Simulation summary

With DFT-r2SCAN, we obtain for monoclinic SnGeSi$_{10}$ (space group #8) a computed min. direct gap of 0.475 eV.
Calculations on MgHgF4 (space group Cmmm) with AM05 yield a computed min. direct gap of 2.221 eV.
Calculations on K2TaNbO6 (space group P4/mmm) with DFT-HSE06 yield a computed min. direct gap of 3.232 eV.
Calculations on a freestanding sheet of Zr$_2$S$_3$Se with DFT-PBE yield a computed min. direct gap of 0.892 eV.
Calculations on orthorhombic Pb$_2$GeSiO$_8$ (space group #35) with r2SCAN+D3(BJ) (remark: doubtful: the gap is so narrow that the bands may be crossed or inverted) yield a computed min. direct gap of 0.076 eV.
Calculations on monoclinic Ga$_2$AlInO$_6$ (space group #8) with B3LYP yield a computed min. direct gap of 4.234 eV.
With GW (G0W0 from PBE), we obtain for WMoO6 (space group Amm2) (+3.6% shear strain between [100] and [010]) a computed min. direct gap of 2.406 eV.
As measured, In0.5Ga0.5N (alloy, wurtzite, P63mc) has a band gap of 1.75 eV (film, 295 K, optical absorption). Calculations on GaInN2 (space group P3m1) with HSE03 yield a computed min. direct gap of 1.213 eV.